First-principles data

At the SCAN+rVV10 level, a Se dopant on a Te site (site 3 of 3) in Y8Sb3Te4 [C2/m] (1-in-8 replacement) (remark: doubtful: it includes the strain energy of another functional's geometry) shows an energy of substitution of -1.04 eV.
At the r2SCAN level, the (010) surface of RbVCl6 [C2/m] (13.8 Å film) shows a ⟨dNN⟩ of 2.402 Å, a film thickness (nucleus to nucleus) of 13.89 Å and a smallest interatomic separation of 2.231 Å.
At the PBEsol+DMFT level, a neutral Pt vacancy (next to 4 Ni, 6 Pt and 2 Si) in Pt5Ni2Si [Pbam] (calculated in a cell of 32 atoms) shows a long-time d-shell moment in the paramagnet (maximum over sites) of 0.494 Bohr magnetons and a largest instantaneous d-electron local moment of 1.065 Bohr magnetons.
Experimentally, Ta2Se (P4/nmm) has a = 3.375, c = 9.832 Å (diffraction). According to r²SCAN+D3(BJ), Ta2Se [P4/nmm] has a unit-cell parameter a of 3.367 Å and a length of lattice vector c of 9.916 Å.
According to rev-vdW-DF2, a Sn dopant on an As site (next to 3 Se) in As2SSe2 [P-1] (1-in-12 replacement) (remark: doubtful: it includes the strain energy of another functional's geometry) has an energy of substitution of -0.35 eV.
According to LDA, BaRh6Si4 [P-6m2] has an E_f of -0.85 eV/atom.
According to LDA, La4Sc [I4/mmm] has a N(E) within ~0.2 eV of EF of 1.532 states/eV per atom.
According to optB88-vdW, Ge substituting for Mn (4-fold site) in CuMn5S8 [I-4m2] (1 in 10) has a N(E) within ~0.4 eV of EF of 0.562 states/eV per atom, a spin polarization P close to the Fermi level of -65.85 %, a net spin magnetic moment per cell of 11.01 Bohr magnetons and a maximum local spin moment of 3.486 Bohr magnetons.